First-principles data

compound, space group, experiment, theory, result
monoclinic CdAs₂, #14, "CdAs2 (I4122): hole mass 0.094 m_e (along c, cyclotron resonance), hole mass 0.346 m_e (in the basal plane, cyclotron resonance)", r2SCAN+rVV10, hole mass (along c) 0.11 m_e; hole mass (normal to the bc plane) 1.1 m_e; hole mass (along b) 5.4 m_e
hexagonal La₂Ni₂GeAs, #187, -, r²SCAN, volume 20.9 Å³ per atom
tetragonal CaMg₈Rh₄, #139, -, r²SCAN, elastic constant (C11) 148 GPa; elastic constant (C12) 38.9 GPa; elastic constant (C13) 43.0 GPa; elastic constant (C33) 158 GPa; elastic constant (C44) 22.5 GPa; elastic constant (C66) 25.6 GPa
tetragonal CdGa₂SnAs₄, #121, -, r2SCAN+rVV10 shifted to the HSE06 gap, refractive index at long wavelengths 3.51; electronic permittivity 12.3; refractive index at 589 nm 4.25; birefringence at long wavelengths 0.005; birefringence at 589 nm 0.047; onset of direct absorption at 1 per μm 0.74 eV
hexagonal Sr₂Pt₇Ga₁₂, #174, -, r²SCAN, mean Bader charge (Sr) 1.41 e; mean Bader charge (Pt) -1.33 e; mean Bader charge (Ga) 0.54 e
monoclinic CeScCl₅, #11, -, r2SCAN+U, volume 24.7 Å³ per atom
orthorhombic Hf₂ZrPd₄Si₄, #71, -, r²SCAN, resistivity times mean free path along worst axis 116 ×10⁻¹⁶ Ω m²
tetragonal HfTa₅Mo₄, #123, -, r²SCAN, interband ε2 (0.5 eV) 103; interband ε2 (0.75 eV) 77; interband ε2 (1 eV) 44; interband ε2 (1.25 eV) 24; interband ε2 (1.5 eV) 19; interband ε2 (2 eV) 19
Rb4TiO4, P-1, -, r²SCAN, r2SCAN gap without the coupling 3.43 eV
RaDyAgS3, C2/m, -, r2SCAN+rVV10, mean electron effective mass 0.46 electron masses
monoclinic Li₃PaGe₂Se₆, #12, -, r²SCAN, energy above hull 32 meV/atom; cohesive energy 3.90 eV/atom; density 5.38 g/cm³; formation energy with spin-orbit coupling -1.068 eV/atom
trigonal SrAl₂Si₂O₈, #165, -, r²SCAN, electron density of states mass 0.48 m_e; effective density of conduction states at 300 K 8.3e+18 per cm³; distance to the next conduction band 0.53 eV; hole mass 3.0 m_e; hole density of states mass 5.1 m_e; effective density of valence states at 300 K 2.9e+20 per cm³
rhombohedral Sc₈Sb₃PTe₄, #166, -, r²SCAN, elastic constant (C11) 125 GPa; elastic constant (C12) 38.8 GPa; elastic constant (C13) 48.1 GPa; elastic constant (C33) 112 GPa; elastic constant (C44) 53.8 GPa; elastic constant (C14) -15.5 GPa
CdZn4Se5, I-4m2, -, r²SCAN, bulk over shear modulus 2.41; longitudinal sound speed 4.25 km/s; transverse sound speed 2.20 km/s; mean sound speed 2.46 km/s; Debye temperature 254 K; minimum lattice thermal conductivity 0.58 W/(m K)
Y3Ru2Ga, P4/mmm, -, r²SCAN, mean Bader charge (Y) 1.52 e; mean Bader charge (Ru) -1.67 e; mean Bader charge (Ga) -1.20 e
orthorhombic GdAlO₃, -, "shear modulus 120 GPa (perovskite, isotropic aggregate value), density 7.44 g/cm³ (perovskite), bulk modulus 203 GPa", r²SCAN, shear modulus 123 GPa; Young's modulus 307 GPa; Poisson ratio 0.25; density 7.44 g/cm³; hydrostatic bulk modulus 202 GPa; universal anisotropy index 0.22